Calculated properties

- Ga3Co4V [Cmcm], under 2.5 GPa: PBEsol total magnetic moment per atom 0.25 Bohr magnetons per atom
- UIr6Ge6 [P6/mmm]: HSE12 (remark: not the ground state) total magnetic moment per atom 0.16 Bohr magnetons per atom
- MoCu2Br6 [R-3]: rev-vdW-DF2 total magnetic moment per atom 0.22 Bohr magnetons per atom
- Zn3Co2Cr [Cmmm]: r²SCAN total magnetic moment per atom 1.03 Bohr magnetons per atom
- C18H19I2FeN6O3S2 [Cc]: optPBE-vdW total magnetic moment per atom 0.02 Bohr magnetons per atom
- Cu7Ti [Fm-3m]: PBEsol total magnetic moment per atom 0.08 Bohr magnetons per atom
- SnMn3 [Fm-3m]: r²SCAN (remark: not the ground state) total magnetic moment per atom 2.76 Bohr magnetons per atom
- spinel Ni2MgO4: HSEsol total magnetic moment per atom 0.29 Bohr magnetons per atom
- UPt4B [P6/mmm], +1.5% biaxial strain in the (11-20) plane, other dimensions held: HISS (remark: doubtful: the cells may be in different spin or electronic states, so their differences needn't come from the stated change) total magnetic moment per atom 0.35 Bohr magnetons per atom
- FeTi2Ga2 [P4/mbm]: GAM total magnetic moment per atom 0.35 Bohr magnetons per atom
- fct FePt, (001)-plane biaxial strain: +1.6%: PBEsol (remark: not the ground state) total magnetic moment per atom 0.00 Bohr magnetons per atom [measured: unstrained FePt (P4/mmm): net moment 1.7 μB/atom]
- Zn2MnMgN [P4/mmm], constrained to the MgMnNi2N lattice: PBEsol total magnetic moment per atom 0.32 Bohr magnetons per atom
- BaOsF6 [R-3m], at 10 GPa: LDA total magnetic moment per atom 0.25 Bohr magnetons per atom
- Pd3Co2Fe2 [R3m]: PBEsol total magnetic moment per atom 1.41 Bohr magnetons per atom
- ZnMn2TiO6 [R3]: HSE06 total magnetic moment per atom 0.20 Bohr magnetons per atom
- GaFeCr2N [P4/mmm]: PBEsol+SOC total magnetic moment per atom 0.28 Bohr magnetons per atom
- Pd6MnZr [P4/mmm]: PBEsol+SOC total magnetic moment per atom 0.52 Bohr magnetons per atom
- Ni4Fe [I4/m]: LDA total magnetic moment per atom 0.97 Bohr magnetons per atom [measured: Fe0.2Ni0.8 (alloy, Fm-3m): saturation moment per atom 1.04 μB]
- CoAg [P4/nmm]: PBEsol total magnetic moment per atom 0.83 Bohr magnetons per atom
- Heusler AlCo2Ta, (001)-plane biaxial strain: +0.5%: MVS total magnetic moment per atom 0.50 Bohr magnetons per atom [measured: unstrained AlCo2Ta (Fm-3m): saturation moment per atom 0.375 μB]
- W2NiLa2Sr2O12 [R-3m], under 5 GPa: PBEsol total magnetic moment per atom 0.11 Bohr magnetons per atom [measured: W2NiLa2Sr2O12 (R-3) at ambient pressure: saturation moment per atom 0.1016 μB (powder, 2 K, SQUID saturation magnetization)]
- CoNb2 [P-3m1]: rSCAN total magnetic moment per atom 0.46 Bohr magnetons per atom
- VZr4S6Se4 [P3m1]: rVV10 total magnetic moment per atom 0.07 Bohr magnetons per atom
- Al10WTi [P312], biaxially strained by +1.5% in the (0001) plane, cell otherwise fixed: HSE06 (remark: doubtful) total magnetic moment per atom 0.10 Bohr magnetons per atom
- Co2Y2O5 [P4_2/m]: r²SCAN total magnetic moment per atom 0.22 Bohr magnetons per atom
- VBiCl6 [R-3], uniaxial [0001] strain of -1%: r²SCAN total magnetic moment per atom 0.25 Bohr magnetons per atom
- PbRuSr2O6 [P4/mmm]: r²SCAN total magnetic moment per atom 0.28 Bohr magnetons per atom
- AgMnSc2C [P4/mmm], +1.5% shear deformation between [001] and [110]: revTPSS total magnetic moment per atom 0.00 Bohr magnetons per atom
- MnRbSb [P4/nmm], constrained to the RbMnBi lattice: LDA total magnetic moment per atom 0.00 Bohr magnetons per atom
- MoTiY2CSi2 [P1]: PBEsol total magnetic moment per atom 0.04 Bohr magnetons per atom
- Ni2PtPd5Co4 [P1], P1 chemical order, 25% hetero-pairs: r²SCAN total magnetic moment per atom 0.97 Bohr magnetons per atom
- MnSrCl4 [P2/m]: LDA+U total magnetic moment per atom 0.83 Bohr magnetons per atom